Ga4P3Sb in Amm2 / PBE / atomic volume: 23.0 Å3/atom
hexagonal GeSb$_{4}$Te$_{7}$ in P-3m1, shear strain of +2.25% between the [11-20] and [0001] directions / HSE06@PBE (remark: doubtful: the step to a band edge, which was taken from another method's bands, may not hold here) / theoretical E$_{gap}$: 0.24 eV [lab value: GeSb4Te7 (amorphous): optical gap 0.5 eV (film, optical transmission)]
orthorhombic Hf$_{3}$MoN$_{2}$ in Amm2 / MACE-MPA-0 (machine-learned potential) / K$_{0}$: 226 GPa
Al2AsSb in P-4m2 / PBE / electron effective mass m*: 0.11 mₑ
monoclinic ZrGeSi$_{2}$O$_{8}$ in C2/m, biaxial ε$_{∥}$ = +2.4%, (001) plane / r²SCAN / theoretical lowest direct band-gap energy E$_{dir}$: 3.467 eV
monoclinic InGaO$_{3}$ in Cm / PBEsol / shortest center-to-vertex distance in the In coordination polyhedron: 2.006 Å / longest In–X distance (X = first-shell neighbor): 2.214 Å
gamma-Ni, at p = 6 GPa / PBEsol / net magnetic moment μ: 0.62 Bohr magnetons per atom [lab value: Ni (fcc, Fm-3m) at ambient pressure: saturation moment per atom 0.62 μB]
rhombohedral perovskite LaAlO$_{3}$ / PET-MAD-S 1.6 (machine-learned potential) / atomic volume: 10.8 Å3/atom [lab value: volume 10.85 Å³/atom (diffraction)]